Computed values

According to HSE06@PBE, the (001) m-ZrO2 surface (5.2 Å thick film) has a computed band gap E_g of 5.9 eV. In experiments on bulk ZrO2 (P21/c), the band gap is 5.5 eV.